{"formula": "RuCoSn2", "sg": "P21", "case": "-0.5% biaxial strain in the (010) plane", "xc": "DFT-PBE", "remark": "doubtful", "density of states N(E) averaged over approximately EF ± 0.2 eV [states/eV per atom]": 0.518, "spin polarization ratio near the Fermi energy [%]": -49.16}
{"formula": "PtHfSi", "sg": "F-43m", "case": "+3% strain applied along the [001] axis", "xc": "DFT-PBE", "D_calc [g/cm3]": 11.62, "avg. NN distance rNN [Å]": 2.653, "shortest Si nearest-neighbour distance [Å]": 2.653, "distance from Si to its farthest first-shell neighbor [Å]": 2.653, "mean transverse normal strain [%]": -1.069}
{"formula": "Pd2Pt", "sg": "I4/mmm", "xc": "DFT-PBE", "a-axis lattice constant [Å]": 2.788, "length of lattice vector c [Å]": 11.86, "D_calc [g/cm3]": 14.69, "avg. NN distance rNN [Å]": 2.788, "shortest Pt nearest-neighbour distance [Å]": 2.788, "distance from Pt to its farthest first-shell neighbor [Å]": 2.793}
{"formula": "Mo4Ta3", "sg": "C2/m", "xc": "revPBE", "density of states N(E) averaged over approximately EF ± 0.2 eV [states/eV per atom]": 0.486}
{"formula": "WZrSe2Te2", "sg": "P3m1", "xc": "rev-vdW-DF2", "density of states N(E) averaged over approximately EF ± 0.4 eV [states/eV per atom]": 0.459}
{"formula": "ordered WGe0.5Si1.5", "sg": "Amm2", "xc": "DFT-PBE", "density of states N(E) averaged over approximately EF ± 0.2 eV [states/eV per atom]": 0.131}
{"formula": "berlinite (AlPO4)", "sg": "P3121", "case": "at 15 GPa", "xc": "DFT-PBE", "calculated smallest valence-to-conduction band gap at the same k-point [eV]": 6.399}
{"formula": "cubic calcium metastannate", "xc": "AM05", "lowest zone-centre optic mode frequency (negative when imaginary) [cm⁻¹]": -144.8}
{"formula": "Hg4Zn4S3Te5", "sg": "P3m1", "xc": "DFT-PBEsol", "atomic volume [Å³ per atom]": 27.7}
{"formula": "HgCdSTe", "sg": "R3m", "case": "under 1.5 GPa", "xc": "DFT-PBEsol", "dilatation ΔV/V [%]": -2.907}
{"formula": "NiCoGeSi", "sg": "P2_1", "case": "-1% equibiaxial strain in (001)", "xc": "DFT-PBE", "density of states N(E) averaged over approximately EF ± 0.2 eV [states/eV per atom]": 0.450, "energy difference ΔE with respect to the unstrained lattice [meV atom⁻¹]": 1.700, "average in-plane stress (σxx + σyy)/2 (tensile > 0) [GPa]": -2.365}
{"formula": "Sb4Bi3Br3", "sg": "C2/m", "case": "under 2 GPa", "xc": "DFT-PBEsol", "remark": "doubtful", "density of states N(E) averaged over approximately EF ± 0.2 eV [states/eV per atom]": 0.411}
{"formula": "carbon", "case": "atomically thin sheet, under an in-plane biaxial strain of +3%", "xc": "GFN1-xTB (tight binding)", "energy difference ΔE with respect to the unstrained lattice [meV atom⁻¹]": 64.94, "avg. in-plane σ2D (tension > 0) [N/m]": 12.35}
{"formula": "BiSbO4", "sg": "P21/c", "xc": "PBE+D4", "ΔHf [eV atom⁻¹]": -1.07}
{"formula": "CeRu2Si2", "sg": "I4/mmm", "xc": "DFT-PBEsol", "a-axis lattice constant [Å]": 4.154, "length of lattice vector c [Å]": 9.602, "D_calc [g/cm3]": 7.985, "avg. NN distance rNN [Å]": 2.530, "shortest Ru nearest-neighbour distance [Å]": 2.369, "distance from Ru to its farthest first-shell neighbor [Å]": 2.369, "observed": "a = 4.19, c = 9.78 Å"}
{"formula": "Mo3TaN4", "sg": "P2/m", "xc": "DFT-r2SCAN", "D_calc [g/cm3]": 10.67, "avg. NN distance rNN [Å]": 2.184, "a-axis lattice constant [Å]": 4.950, "unit-cell edge length b [Å]": 2.885, "length of lattice vector c [Å]": 5.720, "cell angle beta (conventional cell) [deg]": 90.20}